Computed values

| crystal | symmetry | system | expt. | method | result |
|---|---|---|---|---|---|
| Ru₃Ta | I4/mmm | - | - | PBEsol | ΘD (elastic) 438.8 K |
| Mn₂NiFeO₆ | R3 | in the FeNiTi₂O₆ lattice | - | vdW-DF-C09 | net magnetization 1.20 μB/atom |
| TaSiGe | P3₁12 | -2.4% [0001] uniaxial strain | - | optB86b-vdW | density of states within about 0.2 eV of the Fermi energy 0.333 states/eV per atom |
| Cu₂MgCaSb₂ | P3̄m1 | - | - | r²SCAN | mean atomic volume 21.1 Å³ per atom |
| 36H-silicon carbide | - | ε_biax = -0.75% in the (0001) plane | unstrained SiC (P3m1): volume 10.33 Å³/atom (diffraction) | MEAM (force field) | mean atomic volume 10.2 Å³ per atom |
| TiZr₄ScGe₄ | P4/m | - | - | r²SCAN | cell length a 7.075 Å; lattice constant c 3.799 Å; crystal density 6.534 g/cm3; mean NN distance 2.709 Å |
| BaLi2GeS4 | P-421m | - | - | TASK | density of states within about 0.4 eV of the Fermi energy 0.298 states/eV per atom |
| Al₂FeSc | Cmcm | magnetic moments reversed on every other (100) plane | - | r²SCAN | density of states within about 0.4 eV of the Fermi energy 0.625 states/eV per atom; maximum local spin moment 1.830 Bohr magnetons |